DFT results

[PBEsol] InLaN₂ (space group P4/mmm, tetragonal), at the lattice parameters of LaYN₂: density of states within about 0.2 eV of the Fermi level = 0.320 states/eV per atom, mean Fermi velocity = 3.012 10⁵ m/s
[PBE+D3(BJ)] Ga₄SeS₃ (space group P3m1, trigonal), (0001)-plane biaxial strain: -0.8%: volume = 22 Å³ per atom
[PBE+D3(BJ)] MgZnTe2 (space group P-4m2): calculated smallest direct gap = 1.473 eV
[r²SCAN] Sn₃C₂Ge (space group Cm, monoclinic): volume = 20 Å³ per atom
[PET-OMAD-S (machine-learned potential)] MoTiSeS (space group P3m1, trigonal), -1.5% strain applied along the [112̄0] axis: energy relative to the unstrained cell = 1.995 meV/atom, uniaxial stress, positive in tension = -2.877 GPa
[PBEsol] Zn₅SSe₄ (space group R3m, rhombohedral), under biaxial strain of +1% in the (0001) plane, other dimensions fixed: calculated band gap = 1.2 eV [expt.: ZnS0.2Se0.8 (P63mc): band gap 2.84 eV (nanostructure, UV-vis absorption edge)]
[PET-OMAD-S (machine-learned potential)] Ga₄ZnHgS₈ (space group C2, monoclinic), at a pressure of 6 GPa: volume = 19 Å³ per atom
[PET-OMat-S (machine-learned potential)] ZnSnBr6 (space group R-3): shear modulus (Hill average) = 10.85 GPa, Young's modulus (Hill average) = 27.76 GPa, elastic constant C11 = 30.90 GPa, elastic constant C12 = 10.68 GPa, elastic constant C13 = 15.70 GPa, elastic constant C33 = 50.36 GPa
[AM05] Ni₄Co₂PdMn (space group Pmm2, orthorhombic): density of states within about 0.2 eV of the Fermi level = 1.568 states/eV per atom, spin polarisation near the Fermi level = -19.02 %, largest spin moment on one atom = 2.509 μB
[rev-vdW-DF2] ZnHgTe₂ (space group R3m, rhombohedral), under biaxial strain of +3% in the (0001) plane, other dimensions fixed: lowest optical phonon at the zone centre (negative if imaginary) = 39.18 cm⁻¹
[r²SCAN] Nb₂TaHfN₄ (space group P3m1, trigonal) (remark: doubtful: it includes the strain energy of another functional's geometry): energy of formation = -1.4 eV per atom
[PET-MAD-S 1.6 (machine-learned potential)] gray antimony (Sb): volume = 32 Å³ per atom [expt.: volume 30.21 Å³/atom (299 K, diffraction)]
[PBEsol] sodium hexafluorogallate (Na₃GaF₆) (space group Fm3̄m, cubic) (remark: doubtful): hole mass (harmonic mean over directions) = 3.283 m_e
[rev-vdW-DF2] TaSnS4 (space group P-6m2) (remark: without LO-TO splitting): top optical phonon = 378 cm⁻¹
[PBE] BiSbSe₃, sheet: ionization potential = 5.5 eV
[r²SCAN] SrC₂N₂S₂ (space group C2/c, monoclinic), (001)-plane biaxial strain: -3% (remark: doubtful): mean electron mass = 1.46 electron masses
[PBEsol] rock-salt YSb (space group Fm-3m), at 4.5 GPa: volume = 27 Å³ per atom [expt.: YSb (Fm-3m) at ambient pressure: volume 29.28 Å³/atom (diffraction)]
[SevenNet-0 (machine-learned potential)] VScCa₂O₆ (space group I4/m, tetragonal): volume = 12 Å³ per atom
[r²SCAN] VEuSe₄ (space group I4₁/amd, tetragonal): largest spin moment on one atom = 6.277 μB
[SevenNet-l3i5+D3(BJ) (machine-learned potential)] strontium hafnium selenide (SrHfSe₃) (space group P4mm, tetragonal) (remark: without LO-TO splitting): top optical phonon = 243 cm⁻¹
[PBE+D3(BJ)] SnPtS4 (space group P3m1), -0.8% uniaxial strain along [11-20]: volume = 20 Å³ per atom
[PBEsol] CuBa₂Se₃ (space group P6̄, hexagonal): density of states within about 0.2 eV of the Fermi level = 0.800 states/eV per atom, spin polarisation near the Fermi level = -17.27 %, largest spin moment on one atom = 0.239 μB
[MACE-MPA-0 (machine-learned potential)] ZrTiSr₂Se₆ (space group P4/mmm, tetragonal) (remark: without LO-TO splitting): top optical phonon = 226 cm⁻¹
[PBEsol] K2TaNbO6 (space group R3m), at 4 GPa: volume = 12 Å³ per atom
[LDA] Ti₂Zr₂Si₃Ge (space group Pm, monoclinic), (100)-plane biaxial strain: -1.2%: density of states within about 0.2 eV of the Fermi level = 0.321 states/eV per atom, energy relative to the unstrained cell = 4.120 meV/atom, mean in-plane stress, positive in tension = -3.534 GPa
[PBE+D3(BJ)] Ga₃InTe₄ (space group P3m1, trigonal): energy of formation = -0.3 eV per atom
[PBEsol] Bi₂LiNaO₆ (space group R3, rhombohedral): mean electron mass = 0.53 electron masses
[r²SCAN] TiHf₃O₈ (space group C222, orthorhombic) (remark: doubtful): hole mass (harmonic mean over directions) = 2.862 m_e
[revPBE] manganous oxide (MnO) (space group P4₂/mmc, tetragonal) (remark: not the ground state): mean Fermi velocity = 2.910 10⁵ m/s, largest spin moment on one atom = 3.423 μB [expt.: MnO (Fm-3m): ordered moment 5 μB (for Mn, neutron diffraction)]
[PBEsol] epsilon-Ag3Sn (space group Pmmn), +3% biaxial strain in the (010) plane: calculated band gap = 0.0 eV [expt.: unstrained Ag3Sn (Pmmn): band gap 0 eV (a metal, no gap)]
[RPBE] Li₉Si₄ (space group P6₃/mmc, hexagonal): density of states within about 0.4 eV of the Fermi level = 0.208 states/eV per atom
[PBE] MgLiSn (space group F-43m): density of states within about 0.2 eV of the Fermi level = 0.445 states/eV per atom, mean Fermi velocity = 8.308 10⁵ m/s, shear modulus (Hill average) = 12.87 GPa, Young's modulus (Hill average) = 34.24 GPa, elastic constant C11 = 48.01 GPa, elastic constant C12 = 26.33 GPa